{"formula": "AuRbI3", "sg": "C2/m", "xc": "GGA-PBE", "V/N [A^3/atom]": 44.5, "experiment": "volume 40.85 Å³/atom (295 K, diffraction)"}
{"formula": "α-Hf", "xc": "vdW-DF3-opt2", "V/N [A^3/atom]": 21.8, "experiment": "volume 22.38 Å³/atom (diffraction)"}
{"formula": "tetragonal KHF2", "xc": "r2SCAN0", "V/N [A^3/atom]": 13.1, "experiment": "volume 13.68 Å³/atom (diffraction)"}
{"formula": "yellow InCl", "xc": "r2SCAN meta-GGA", "V/N [A^3/atom]": 29.5, "experiment": "volume 29.56 Å³/atom (diffraction)"}
{"formula": "wurtzite GaN", "sg": "P63mc", "xc": "rVV10", "V/N [A^3/atom]": 12.0, "experiment": "volume 11.52 Å³/atom (diffraction)"}
{"formula": "rock-salt AgCl", "sg": "Fm-3m", "xc": "GGA-PBE", "V/N [A^3/atom]": 22.1, "experiment": "volume 21.33 Å³/atom (diffraction)"}
{"formula": "matlockite-type SrClF", "sg": "P4/nmm", "xc": "PBE0", "V/N [A^3/atom]": 20.0, "experiment": "volume 19.74 Å³/atom (diffraction)"}
{"formula": "L12 PbPd3", "xc": "PBE0", "V/N [A^3/atom]": 16.8, "experiment": "volume 16.16 Å³/atom (diffraction)"}
{"formula": "GaLiO2", "sg": "Pna21", "xc": "GGA-PBE", "V/N [A^3/atom]": 11.2, "experiment": "volume 10.75 Å³/atom (diffraction)"}
{"formula": "VCeO4", "sg": "I41/amd", "xc": "BEEF-vdW", "V/N [A^3/atom]": 15.2, "experiment": "volume 14.73 Å³/atom (diffraction)"}
{"formula": "NiTiSb", "sg": "F-43m", "xc": "r2SCAN meta-GGA", "V/N [A^3/atom]": 17.3, "experiment": "volume 16.87 Å³/atom (diffraction)"}
{"formula": "Ca3ZrSi2O9", "sg": "P21/c", "xc": "PBE0", "V/N [A^3/atom]": 13.1, "experiment": "volume 13.05 Å³/atom (diffraction)"}